With G0W0 with the Wannier-Mott model (from r2SCAN), we obtain for tetragonal Ca₃BN₃ (P4/mmm) a lowest direct exciton energy (G0W0+BSE) of 1.59 eV.
Calculations on a neutral aluminum vacancy (V_Al) in L21 AlAu₂Sc (Al-rich growth conditions) with r²SCAN yield a ΔE_f of 1.7 eV.
Calculations on monoclinic Rh₂Mn₅ (C2/m) with r²SCAN yield a volume per atom of 14 Å³/atom.
With r²SCAN, we obtain for monoclinic ThCu₂Na₂Se₄ (C2/m) a volume per atom of 23 Å³/atom.
With r²SCAN, we obtain for rhombohedral CrMnK₃O₈ (R3m) a modulus of rigidity of 16 GPa and a Young's modulus of elasticity of 41 GPa.
Calculations on monoclinic PrAsO₃ (P2₁/c) with HSE (remark: 4f levels left out) yield a calculated lowest direct bandgap of 4.57 eV.
Calculations on orthorhombic GaIrCe (Pnma) with r²SCAN yield a volume per atom of 19 Å³/atom.
Calculations on monoclinic TaSbO₅ (C2/c) with HSE yield a calculated bandgap of 4.4 eV.
Calculations on rhombohedral UCa₃O₆ (R3̄) with r²SCAN yield a volume per atom of 15 Å³/atom. In experiments on UCa3O6 (P21), the volume is 14.16 Å³/atom (diffraction).
With r²SCAN, we obtain for trigonal Ru₃Ba₆O₁₄ (P3) a net magnetic moment μ of 0.0 Bohr magnetons per atom.
Calculations on the (001) surface of Nb2B5 (C2/c) with r²SCAN yield a work function Φ of 6.3 eV.
Calculations on Sc4SbTe4 (C2/m) with r²SCAN yield a density of 5.35 g cm⁻³, an energy above the convex hull of competing phases of 8 meV per atom, a cohesive energy of 4.45 eV atom⁻¹ and a N(E_F) of 0.31 per eV per atom.
With r²SCAN, we obtain for Mg2HgZnSe4 (I-42m) an incompressibility of 53 GPa.
With G0W0 from r2SCAN, we obtain for cinnabar (HgS) (P3221) a calculated E_g,dir − E_g (G0W0, no excitonic effects) of 0.03 eV.
Calculations on cubic Ga₃Co₈Mn₄Si (Pm3̄m) with r²SCAN yield a maximum local magnetic moment of 3.24 Bohr magnetons, a magnetisation μ_0M of 1.14 T, a magnitude of the spin polarisation of the Fermi-level density of states of 51 % and an energy advantage of parallel spin alignment over the best alternative arrangement of 61 meV per magnetic atom.
Calculations on trirutile MgBi₂O₆(110) with r²SCAN (remark: may be polar) yield a surface energy of 1.1 J m-2.